Computed values

Calculations on Fe6InSi [R-3m] (spins ferromagnetic) with DFT (LDA) yield a formation energy from the elements of -0.1 eV/atom.
Calculations on C5H7N11O6 [P-1] with rVV10 yield a b-axis lattice constant of 7.182 angstrom, a length of lattice vector c of 11.93 angstrom, a D_calc of 1.854 g/cc, an average nearest-neighbour interatomic distance of 1.187 angstrom, a distance from hydrogen to the closest atom in its first coordination shell of 1.022 angstrom and a distance from hydrogen to the furthest atom in its first coordination sphere of 1.082 angstrom. As measured, C5H7N11O6 (P-1) has a = 6.843, b = 7.191, c = 12.012 Å (single crystal, 150 K, single-crystal X-ray diffraction, on the paper's own axes).
Calculations on calcium fluoride hydride (CaHF) [No. 59] with DFT (r2SCAN) yield a conduction-band effective mass of 0.73 mₑ.
Calculations on Cs2MgGe [Cmcm] (on the lattice of Cs2MgPb) with hybrid DFT (HSE06) yield a calculated direct band gap of 0.183 eV.
Calculations on Cs2MgZnP2 [P-4m2] with DFT (r2SCAN) yield a volume of 28 Å³/atom.
Calculations on TaNb5W4Co2 [No. 107] with PET-OMat-S (machine-learned potential) yield a formation energy from the elements of 0.0 eV/atom.
With DFT (LDA), we obtain for CrAl3 [No. 139] (uniaxial [001] strain of +1%) (remark: not the ground state) a strain energy of 0.681 meV per atom and a uniaxial stress σ (positive in tension) of 1.697 GPa.
With AM05, we obtain for CrMnPt4Al2 [P4mm] (remark: doubtful: it includes the strain energy of another functional's geometry) a formation energy from the elements of -0.6 eV/atom.